Computed values

CuV2S6 (C2/m, #12) | rev-vdW-DF2 | density ρ: 3.701 g/cm³ | average nearest-neighbor distance: 2.249 angstrom | a: 15.17 angstrom | lattice parameter b: 3.191 angstrom | c-axis length: 6.976 angstrom | lattice angle β of the conventional cell: 108.0 degrees
SrNiCuZn (R3m) | HSE06 | volume: 20.4 A^3/atom
CsRb3S2 (P-4m2) | optB88-vdW | me*: 0.33 mₑ
V4Fe2NiPtSn4 (I-4), on the lattice of Nb4Fe2NiPtSn4 | r2SCAN | arithmetic mean of the Voigt and Reuss shear moduli: 33.08 GPa | polycrystalline Young's modulus (Hill): 90.01 GPa | elastic stiffness c11: 185.1 GPa | elastic stiffness c12: 69.77 GPa | elastic stiffness c13: 67.33 GPa
SrBiFeSnO6 (R3) | optB88-vdW+U (remark: not the ground state) | net magnetization: 0.50 Bohr magnetons per atom
Ag8CuIn3 (P3m1, #156) | MS-B86bl | DOS within ~0.4 eV of EF: 0.295 states/eV per atom
Pb5Bi2O2 (P4/mmm, #123) | HSE06 | DOS within ~0.2 eV of EF: 0.053 states/eV per atom
Cu2NiSn (P4/mmm, #123) | LAK | DOS within ~0.2 eV of EF: 0.414 states/eV per atom | Fermi-surface average of vF: 7.509 10⁵ m/s
CaYPt2Ga (Imm2) | r²SCAN-L | DOS within ~0.2 eV of EF: 0.642 states/eV per atom
Sn6SSeTe4 (Cm) | HISS+SOC | computed minimum direct band gap: 0.328 eV
LaCoGe3 (I4mm, #107), biaxial ε∥ = -2%, (001) plane | r2SCAN | a: 4.252 angstrom | c-axis length: 9.980 angstrom | density ρ: 7.653 g/cm³ | average nearest-neighbor distance: 2.465 angstrom | minimum first-shell distance around Co: 2.295 angstrom | maximum first-shell bond length around cobalt: 2.329 angstrom; vs measured: unstrained LaCoGe3 (I4mm): a = 4.35, c = 9.868 Å (diffraction)
ZrNbSi (P-62m, #189) | HSE06 | volume: 17.9 A^3/atom
ordered Cd0.2Zn0.8Se0.8Te0.2 (R3m, #160) | BEEF-vdW | volume: 26.5 A^3/atom
ordered Sn0.5Ge0.5Se0.25Te0.75 (Pm, #6), -1.6% [010] uniaxial strain | r²SCAN+rVV10 | volume: 29.1 A^3/atom
C6H10BrNPbS2 (P-1) | LDA | directionally averaged hole effective mass (harmonic mean): 2.696 mₑ
CoNiZrSi2 (F222, #22) | r2SCAN | volume: 13.4 A^3/atom
Zr2Cr2CN3 (Imm2), spins ferromagnetic | PBEsol | DOS within ~0.4 eV of EF: 0.530 states/eV per atom | spin polarization around the Fermi energy: -0.28 % | maximum spin magnetic moment on a single atom: 0.542 μB
Na2MnF6 (P-31m, #162), AFM, alternating (11-20) planes | HSE06 | volume: 12.6 A^3/atom
RbTlSc2Se4 (P-6m2, #187), in the RbTlSc2S4 lattice | HSE06 | elastic stiffness c33: 131.8 GPa | elastic stiffness c44: 44.64 GPa | polycrystalline Poisson's ratio ν (Hill average): 0.289 | polycrystalline P-wave velocity: 4.456 km s⁻¹ | polycrystalline transverse sound velocity: 2.428 km s⁻¹ | Debye characteristic temperature from elastic data: 280.3 K
Co9AgCu2 (P-1, #2), biaxial ε∥ = -0.5%, (001) plane | HSE06 | DOS within ~0.4 eV of EF: 0.299 states/eV per atom | spin polarization around the Fermi energy: -28.76 % | maximum spin magnetic moment on a single atom: 2.216 μB | E_strain: 0.373 meV per atom | mean in-plane stress σ∥ (positive = tensile): -0.923 GPa
CsNa2Bi (Fm-3m, #225) | PBEsol+D3 | volume: 32.7 A^3/atom
Sn2Pt3S5Se5 (P3m1, #156), in the Ti2Pt3S5Se5 lattice | rev-vdW-DF2 | computed band gap: 0.00 eV
C11H24Cl6Al2Te2 (P-1) | r²SCAN+rVV10 (remark: doubtful) | me*: 4.58 mₑ
tetragonal beta-Bi2O3 | r2SCAN | photon energy at which the absorption coefficient reaches 10 μm⁻¹: 3.244 eV | power reflection coefficient at 589 nm: 20.37 % | RI at 589 nm: 2.645 | optical extinction coefficient at a wavelength of 589 nm: 0.014 | RI at 193 nm: 2.130 | optical extinction coefficient at a wavelength of 193 nm: 1.720; vs measured: Bi2O3 (α (bismite), P21/c): refractive index 2.42 (at 589 nm)
RhCo3Ni2Ga6 (I4/mmm, #139), biaxial ε∥ = -1.5%, (110) plane | PBEsol | volume: 12.0 A^3/atom
CaIrO3 (P6322, #182), biaxial ε∥ = +1.5%, (0001) plane | OFR2 | volume: 13.7 A^3/atom; vs measured: unstrained CaIrO3 (Cmcm): volume 11.34 Å³/atom (diffraction)
Sc5Ge3 (P63/mcm), +1.6% uniaxial strain along [1-100] | HISS | volume: 20.1 A^3/atom
ZrCu4Al8 (I4/mmm, #139) | r2SCAN | volume: 14.4 A^3/atom
In8P7Sb (P-4m2) | r2SCAN | polycrystalline transverse sound velocity: 2.579 km s⁻¹ | Debye characteristic temperature from elastic data: 286.1 K
C4H9N7 (P21/m, #11), at p = 2 GPa | EV93 (remark: doubtful) | directionally averaged hole effective mass (harmonic mean): 8.939 mₑ
C20H14S2 (P21/c, #14), at p = 1 GPa | TASK | directionally averaged hole effective mass (harmonic mean): 2.521 mₑ
ordered Mg0.75Zn0.25S0.5Se0.5 (P3m1, #156) | LDA (remark: doubtful: it includes the strain energy of another functional's geometry) | formation energy: -1.19 eV per atom